Task: estimate the DFT (r2SCAN) result for Ru₂TaMg (P4/mmm).
Answer: R(589 nm) 50.01 %, n(589 nm) 4.403, extinction coefficient at 589 nm 2.458, n(193 nm) 1.324 and extinction coefficient at 193 nm 2.688

Task: estimate the PET-OMat-S (machine-learned potential) result for Ir₂CeP₂ (I4/mmm).
Answer: cell volume per atom 16.3 Å³ per atom

Task: estimate the r2SCAN+SOC result for NiPt₂Fe (P4/mmm) (under +4.5% shear between [110] and [001]).
Answer: magnetic moment per atom 1.26 μB/atom

Task: estimate the PBEsol+SOC result for ReSrF₆ (R3̄m).
Answer: theoretical bandgap 1.22 eV

Q: What does DFT (r2SCAN) give for CrMo₂W₂N₅ (P3m1) (under 5 GPa pressure)?
A: The cell volume per atom is 9.7 Å³ per atom.

Q: What does DFT (r2SCAN) give for Zn₅NiTi₂ (I4/mmm) ((110) biaxial strain, ε = -1%)?
A: The εzz (z normal to the (110) plane) is 1.365 %.

Task: estimate the MACE-MPA-0 (machine-learned potential) result for Ni₂Mn (Cmcm) (remark: not the ground state).
Answer: cell volume per atom 11.6 Å³ per atom

Q: What does DFT (r2SCAN) give for Sb₂S₃ (antimony trisulfide) (P2₁/m)?
A: The polycrystalline shear modulus in the Voigt-Reuss-Hill approximation is 12.81 GPa, the E_Hill is 31.43 GPa, the VRH Poisson's ratio is 0.227, the isotropic aggregate VP is 3.026 km/s and the vt (polycrystal) is 1.798 km/s.

Q: What does EAM (force field) give for CoTa (Pm3̄m) ((001) biaxial strain, ε = -1%) (remark: not the ground state)?
A: The strain energy is -0.617 meV atom⁻¹ and the mean in-plane stress (negative in compression) is 0.732 GPa.

Task: estimate the optB86b-vdW result for AgLa₂Si (Fm3̄m) (remark: doubtful: differences from other cells or methods may come from unequal k-meshes, smearings or other settings).
Answer: polycrystalline shear modulus in the Voigt-Reuss-Hill approximation 22.05 GPa, E_Hill 59.26 GPa, elastic stiffness c11 84.31 GPa, elastic stiffness c12 52.58 GPa and elastic stiffness c44 27.49 GPa

Task: estimate the DFT (r2SCAN) result for In2Ti2O7 (C2/m).
Answer: ΔEf -2.65 eV atom⁻¹

Q: What does HSE06+D3(BJ) give for C₆H₁₅N₃O₇ (P2₁)?
A: The cell volume per atom is 8.7 Å³ per atom.
Experimentally, C6H15N3O7 (P21) has a volume of 8.83 Å³/atom (293 K, diffraction).